{"formula": "(010)-oriented PtBa6S5 surface", "sg": "C2/m, #12", "case": "t_film = 13.4 Å", "xc": "r2SCAN+rVV10", "surface energy [J/m2]": 0.85}
{"formula": "InGa5AlSb7", "sg": "Cm", "case": "neutral Ga vacancy (site 3 of 5), 42-atom cell, from the pure elements", "xc": "MACE-MPA-0 (machine-learned potential)", "formation energy E_f [eV]": 1.52}
{"formula": "Al4NP3", "sg": "Cm, #8", "xc": "PBEsol", "Voigt–Reuss–Hill shear modulus [GPa]": 52.20, "Young's modulus E in the Hill approximation [GPa]": 133.5, "Poisson's ratio νH in the Hill approximation": 0.279, "estimated Vickers hardness (empirical correlation) [GPa]": 7.882}
{"formula": "Mn2Ti3", "sg": "P4/mmm, #123", "case": "Cd dopant on a Mn site (site 1 of 2), 1/16 substitution", "xc": "PBEsol", "lattice parameter a [Å]": 2.980, "c lattice constant [Å]": 15.47, "average of the 8 shortest interatomic distances from the doping site [Å]": 2.690, "per-atom volume change ΔV/V0 [%]": 1.695}
{"formula": "Cu4ZnSn", "sg": "F-43m", "case": "As substituting for Sn, 1 in 4", "xc": "r2SCAN+rVV10", "electronic density of states near the Fermi level (within about 0.4 eV) [states/eV per atom]": 0.227}
{"formula": "ordered Cd0.5Hg0.25Zn0.25S", "sg": "I-4, #82", "case": "neutral S interstitial, 32-atom supercell", "xc": "r2SCAN", "calculated width of the largest electronic gap close to EF [eV]": 1.039, "calculated E_LUMO − E_HOMO [eV]": 1.039}
{"formula": "InNaSe2", "sg": "R-3m, #166", "xc": "PET-MAD-S 1.6 (machine-learned potential)", "volume [A^3/atom]": 24.0, "measured": "volume = 23.79 Å³/atom (diffraction)"}
{"formula": "Cu3Au-type InNi3", "xc": "optPBE-vdW", "electronic density of states near the Fermi level (within about 0.4 eV) [states/eV per atom]": 1.133, "electron spin polarization in an energy window around EF [%]": -25.11, "max. atomic spin moment ms [Bohr magnetons]": 0.231}
{"formula": "PdNiF10", "sg": "P-1, #2", "xc": "CHGNet 0.3.0 (machine-learned potential)", "remark": "doubtful: it includes the strain energy of another functional's geometry", "mixing enthalpy with respect to C2/c PdF5 and C2/c NiF5 [meV/atom]": -18.05}
{"formula": "(11-20)-oriented Ni3PtSc4 surface", "sg": "R-3m, #166", "case": "t_film = 4.5 Å", "xc": "HSE12s", "remark": "doubtful", "electronic density of states near the Fermi level (within about 0.2 eV) [states/eV per atom]": 0.727}
{"formula": "(11-20)-oriented titanium digermanide surface", "sg": "P6_222, #180", "case": "t_film = 10.6 Å", "xc": "HSE06", "calculated electronic band gap [eV]": 0.00, "measured": "bulk TiGe2 (Fddd): band gap = 0 eV (metallic, no gap)"}
{"formula": "titanium trisulfide", "sg": "Cmcm, #63", "case": "2D sheet, 2 monolayers", "xc": "revTPSS", "remark": "doubtful: the gap is so narrow that the bands may be inverted", "electron band mass [m0]": 0.56}
{"formula": "(100)-oriented CuAg2Mg surface", "sg": "I4/mmm, #139", "case": "t_film = 4.0 Å", "xc": "TM", "remark": "doubtful", "electronic density of states near the Fermi level (within about 0.2 eV) [states/eV per atom]": 0.458}
{"formula": "YCaSe2F", "sg": "P4/nmm, #129", "case": "neutral vacant Se site (next to 1 Y), 30-atom simulation cell, with respect to the elemental phases", "xc": "HSE06", "remark": "doubtful: it includes the strain energy of another functional's geometry", "formation energy E_f [eV]": 2.72}
{"formula": "Nb2PdTeSe5", "sg": "Cm, #8", "xc": "HISS", "calculated electronic band gap [eV]": 0.00}
{"formula": "NpO2", "sg": "Fm-3m", "case": "La substituting for Np, 1 in 8", "xc": "PBEsol", "remark": "doubtful", "total spin moment per cell [Bohr magnetons]": 20}
{"formula": "NaPSe3", "sg": "C2/m, #12", "xc": "optB88-vdW", "calculated electronic band gap [eV]": 1.36}
{"formula": "(100)-oriented Ni5Ta surface", "sg": "C2/m, #12", "case": "t_film = 3.8 Å", "xc": "r2SCAN", "avg. NN distance rNN [Å]": 2.406, "slab thickness between the outermost nuclei [Å]": 2.367, "shortest interatomic distance [Å]": 2.367}
{"formula": "VTi2Zr2N5", "sg": "R-3m, #166", "xc": "OFR2", "remark": "doubtful: the cell's symmetry or starting geometry may have kept it from a lower structure", "electronic density of states near the Fermi level (within about 0.4 eV) [states/eV per atom]": 0.501}
{"formula": "Pd2Nb", "case": "slab model of the (110) surface, thickness t ≈ 9 Å", "xc": "HSE06", "work function Φ [eV]": 4.73}
{"formula": "Sc3NiAl3Si2", "sg": "P-62m", "case": "(10-10) surface, 5.7 Å film", "xc": "PET-OMat-S (machine-learned potential)", "surface energy [J/m2]": 1.40}
{"formula": "(10-10)-oriented Ni5Pd surface", "sg": "P-62m, #189", "case": "t_film = 3.8 Å", "xc": "PBEsol", "electronic density of states near the Fermi level (within about 0.2 eV) [states/eV per atom]": 1.595, "electron spin polarization in an energy window around EF [%]": -78.02, "max. atomic spin moment ms [Bohr magnetons]": 0.819}
{"formula": "Co21Mn2B6", "sg": "Fm-3m, #225", "case": "C dopant on a B site, 1/6 substitution", "xc": "r2SCAN", "electronic density of states near the Fermi level (within about 0.4 eV) [states/eV per atom]": 0.900, "electron spin polarization in an energy window around EF [%]": -53.58, "total spin moment per cell [Bohr magnetons]": 36.68, "max. atomic spin moment ms [Bohr magnetons]": 3.595}
{"formula": "Al3V2", "case": "slab model of the (100) surface, approximately 9 Å thick, {310} in cubic notation, with gallium replacing the outermost aluminum", "xc": "MS0", "electronic density of states near the Fermi level (within about 0.2 eV) [states/eV per atom]": 0.684}